First-principles data

[DFT (PBEsol)] KB₂AsO₆ (R-3): static relative permittivity = 7.0
[r2SCAN+D4] calcium dioxide (C2/c), under uniaxial strain of +1% in the [010] direction: static relative permittivity = 8.9
[r2SCAN+D4] BeZnSe₂ (I-42d): static relative permittivity = 8.6
[DFT (PBEsol)] Rb₃AsSe₄ (I-43m) (remark: doubtful): static relative permittivity = 8.2
[r2SCAN meta-GGA] hafnium zirconate (Pmn2₁), under uniaxial strain of +1.5% in the [100] direction: static relative permittivity = 27.8; vs experiment: Hf0.5Zr0.5O2 (alloy, Pca21): static permittivity 36 (10 nm film, 1 kHz, zero bias, oxygen-rich (10 s ozone dose), ferroelectric, small-signal capacitance)
[r2SCAN meta-GGA] Li₆NO₅I (F-43m): static relative permittivity = 7.9
[DFT (PBEsol)] scandium orthoarsenate (Cmmm) (remark: doubtful): static relative permittivity = 18.3
[DFT (PBEsol)] Li₂YScSeS₃ (Pm): static relative permittivity = 20.3
[DFT (PBEsol)] NaInSnF6 (P312): static relative permittivity = 9.4
[r2SCAN meta-GGA] Mg₃Nb₂O₈ (C2/m): static relative permittivity = 8.5
[DFT (PBEsol)] K₂NaSb (F-43m) (remark: doubtful): static relative permittivity = 16.8
[DFT (PBEsol)] PoGa2Te4 (I4/m) (remark: doubtful): static relative permittivity = 22.4
[DFT (PBEsol)] BeZn₅SSe₅ (Pm): static relative permittivity = 9.8
[r2SCAN meta-GGA] Sr₄TiSnO₈ (C2/m): static relative permittivity = 24.6
[DFT (PBEsol)] beta-beryllium monoxide, under uniaxial strain of +3% in the [100] direction: static relative permittivity = 7.1; vs experiment: unstrained BeO (P63mc): static permittivity 6.7 (at 1 GHz)
[DFT (PBEsol)] Al4NP2As (P-4m2) (remark: doubtful): static relative permittivity = 12.9
[DFT (PBEsol)] La₂LuAlS₆ (R3): static relative permittivity = 21.4
[r2SCAN meta-GGA] SrAl2S4 (I422), +1.6% biaxial strain in the (110) plane, other dimensions held: static relative permittivity = 9.4
[r2SCAN meta-GGA] MgHgZn₃S₅ (R3m), fixed CdHgZn₃S₅ cell: static relative permittivity = 10.3
[r2SCAN meta-GGA] Rb₂Ag₂ThO₄ (C2/m), fixed Rb₂Na₂ThO₄ cell: static relative permittivity = 11.8
[r2SCAN meta-GGA] Sc₂ZnGeN₄ (I-4), +2.4% biaxial strain parallel to (110), zero out-of-plane strain: static relative permittivity = 12.5
[DFT (PBEsol)] lanthanum orthoniobate (I4₁/a), under uniaxial strain of +1.5% in the [001] direction: static relative permittivity = 18.0; vs experiment: unstrained LaNbO4 (C2/c): static permittivity 19.3 (powder, microwave dielectric measurement)
[DFT (PBEsol)] BeGePAs (I2₁2₁2₁) (remark: doubtful): static relative permittivity = 13.0
[DFT (PBEsol)] MgZn₄S₄Se (R3m), ε_biax = +1% in the (0001) plane: static relative permittivity = 9.0
[r2SCAN+D3(BJ)] Ga₂GeSe (I-42d) (remark: doubtful): static relative permittivity = 15.4
[DFT (PBEsol)] Cs₂SiCl₄Br₂ (I4/mmm): static relative permittivity = 5.9
[r2SCAN meta-GGA] RbScMgBr₆ (P312): static relative permittivity = 6.3
[r2SCAN meta-GGA] CaGa₂SiP₄ (I-42m) (remark: doubtful): static relative permittivity = 12.9
[DFT (PBEsol)] scheelite-type strontium molybdate(VI) (I4₁/a), ε_biax = +4.5% in the (100) plane: static relative permittivity = 11.0; vs experiment: unstrained SrMoO4 (I41/a): static permittivity 9.49 (ceramic, microwave frequency)
[r2SCAN meta-GGA] CdSiN₂ (I-42d), ε_biax = +1.2% in the (001) plane: static relative permittivity = 11.5
[DFT (PBEsol)] BaSn₂O₃ (C2/c), [001]–[010] shear strain: +2.25%: static relative permittivity = 17.8
[DFT (PBEsol)] KCl2F (P4/mmm), on the lattice of RbCl2F (remark: doubtful: two programs disagree under PBEsol): static relative permittivity = 20.5